NbSe2Br2 (C2/m)
functional: HSE06+D3
lattice constant a: 6.641 Å
lattice constant b: 11.62 Å
lattice constant c: 7.305 Å
density: 5.216 g/cm³
mean distance to the nearest neighbour: 2.523 Å
β of the conventional cell: 112.0 °
experiment: a = 6.662, b = 11.677, c = 7.083 Å (293 K, X-ray diffraction, on the paper's own axes)

SrPdIn4 (P21/m), Ca_{Sr} defect, sublattice concentration 1/4
functional: DFT (r2SCAN)
lattice constant a: 4.552 Å
lattice constant b: 7.572 Å
lattice constant c: 8.806 Å
mean distance from the doped site to its 17 nearest neighbours: 3.599 Å
change in volume per atom: -1.093 %

Y2Ir3Ga (R-3m)
functional: DFT (r2SCAN)
lattice constant a: 5.548 Å
lattice constant c: 12.05 Å

HfGeSe (P4/nmm)
functional: DFT (r2SCAN)
lattice constant a: 3.708 Å
lattice constant c: 8.215 Å
density: 9.707 g/cm³
mean distance to the nearest neighbour: 2.738 Å
shortest distance between two atoms: 2.622 Å
experiment: a = 3.69, c = 8.2 Å (diffraction), density = 9.8 g/cm³ (tetragonal, X-ray density from lattice parameters)